Computed values

At the DFT (r2SCAN) level, the (100) surface of LaPdZnGa2 [I-4m2] (4.3 Å film) shows an average nearest-neighbor distance of 2.600 Å, a z$_{max}$ − z$_{min}$ of the slab's atomic positions of 2.833 Å and a separation of the closest pair of atoms of 2.491 Å.
At the DFT (PBEsol) level, tetragonal Cs$_{2}$NiBrCl$_{5}$ [I4mm] (remark: doubtful: two programs disagree under PBEsol) shows an Im(ñ) at 589 nm of 0.403.
According to DFT-LDA, cubic ScZrZn$_{2}$ [Fm$\bar{3}$m] has a density of states N(E) averaged over approximately E$_{F}$ ± 0.4 eV of 0.857 states/eV per atom.
At the DFT (PBEsol) level, Y3PSe2 [P-3m1] (remark: without LO-TO splitting) shows a highest phonon wavenumber at q = 0 (without LO–TO splitting) of 312 cm^-1.
According to DFT (PBEsol), monoclinic YBiO$_{4}$ [P2/c] has an atomic volume of 13.0 Å^3/atom.
At the hybrid DFT (HSE06) level, Ba2AgZn4Al3 [P-4m2] shows a density of states N(E) averaged over approximately E$_{F}$ ± 0.4 eV of 0.429 states/eV per atom.
At the HSE06+D3(BJ) level, Sb substituting for Mo in MoVS2Se2 [P-6m2] (1 in 4) (remark: doubtful) shows a total magnetic moment per cell of 6.687 Bohr magnetons.
According to SevenNet-l3i5 (machine-learned potential), orthorhombic V$_{2}$CuNi$_{5}$ [Cmmm] has a B$_{0}$ of 203 GPa.
As measured, LiMnO2 (Pmmn) has an ordered moment of 3.69 μB (for Mn, 11 K, neutron powder diffraction). At the DFT (r2SCAN) level, orthorhombic lithium manganese(III) oxide [Fddd] shows a maximum atom-resolved spin moment of 3.371 Bohr magnetons.
According to DFT (r2SCAN), chlorine substituting for oxygen (next to 1 Mg and 3 Mo) in orthorhombic MgMo$_{2}$O$_{5}$ [Cmcm] (1 in 30) (remark: doubtful: the cells may differ in a second way, such as a distortion that only some of them made, so their differences needn't come from the stated change) has a substitution energy E$_{sub}$ of 1.73 eV.
According to DFT (r2SCAN), orthorhombic HfTi$_{7}$N$_{4}$ [Imm2] has a unit-cell parameter a of 6.108 Å, a lattice parameter b of 6.989 Å, a cell length c of 7.128 Å, a calculated density of 6.217 g/cc, an average nearest-neighbor distance of 2.069 Å and a separation of the closest pair of atoms of 2.043 Å.
At the DFT (r2SCAN) level, the (010) facet of monoclinic Ag$_{5}$SnSe$_{6}$ [C2/m] (5.8 Å film) shows an electron work function of 4.90 eV.
According to rVV10, Ta substituting for W (site 2 of 2) in W2V2S5Se3 [P3m1] (1 in 6) has a density of states N(E) averaged over approximately E$_{F}$ ± 0.4 eV of 0.345 states/eV per atom, a spin polarization around the Fermi energy of -26.75 %, a total magnetic moment per cell of 5.3 Bohr magnetons and a maximum atom-resolved spin moment of 0.836 Bohr magnetons.
According to r2SCAN+rVV10, PdF5 [C2/c] has a density of states N(E) averaged over approximately E$_{F}$ ± 0.4 eV of 0.822 states/eV per atom.
According to DFT (r2SCAN), neutral antisite sulfur on the tellurium sublattice (next to 2 Nb and 1 W) in a sheet of NbWS$_{2}$Te$_{2}$ (36-atom cell, from the pure elements) has a ΔE$_{f}$ of -1.15 eV.
At the DFT (PBEsol) level, tin substituting for germanium in orthorhombic LaPd$_{2}$GeSb [Cmme] (1 in 6) shows a substitution energy E$_{sub}$ of 0.22 eV.
According to OFR2, phosphorus substituting for germanium (next to 1 Ge and 3 Sn) in trigonal Sn$_{5}$Ge$_{7}$ [P3] (1 in 21) (remark: doubtful: it includes the strain energy of another functional's geometry) has a substitution energy E$_{sub}$ of 0.12 eV.
According to SevenNet-l3i5 (machine-learned potential), RuCuGa2 [P4/mmm] (remark: doubtful: it relaxed to a cell whose proportions differ from the given one's by over 8%) has an elastic constant C$_{44}$ of 18.23 GPa, a Poisson's ratio (Voigt–Reuss–Hill average) of 0.425, a speed of sound (longitudinal, polycrystalline) of 3.852 km/s, a polycrystalline shear wave velocity of 1.387 km/s and an elastic-constant Debye temperature T$_{D}$ of 193.8 K.
According to DFT (r2SCAN), a neutral native gallium interstitial in tetragonal Ca$_{2}$Ir$_{4}$Ga$_{3}$Sn [P$\bar{4}$m2] (30-atom cell, from the pure elements) has a ΔE$_{f}$ of 0.66 eV.
At the hybrid DFT (HSE06) level, Sc5AgSeS7 [R3m] shows a calculated density of 3.350 g/cc, an average nearest-neighbor distance of 2.513 Å, a unit-cell parameter a of 7.651 Å, a cell length c of 18.66 Å, a S–neighbour distance averaged over the 4 closest atoms of 2.566 Å and a Se–neighbour distance averaged over the 4 closest atoms of 2.709 Å.
According to hybrid DFT (HSE06), TiWO5 [Cm] has a computed smallest direct gap of 3.530 eV.
At the DFT (r2SCAN) level, the (100) facet of tetragonal BaMgGaSn$_{2}$ [I$\bar{4}$m2] (4.7 Å film) shows a γ$_{surf}$ of 0.64 J/m².
At the MACE-MPA-0 (machine-learned potential) level, the (001) facet of orthorhombic Ca$_{2}$GeS$_{4}$ [Fddd] (11.3 Å film) shows a γ$_{surf}$ of 0.40 J/m².
At the DFT (r2SCAN) level, monoclinic Ba$_{3}$Pd$_{7}$In$_{2}$ [C2/m] shows a density of states N(E) averaged over approximately E$_{F}$ ± 0.4 eV of 0.418 states/eV per atom.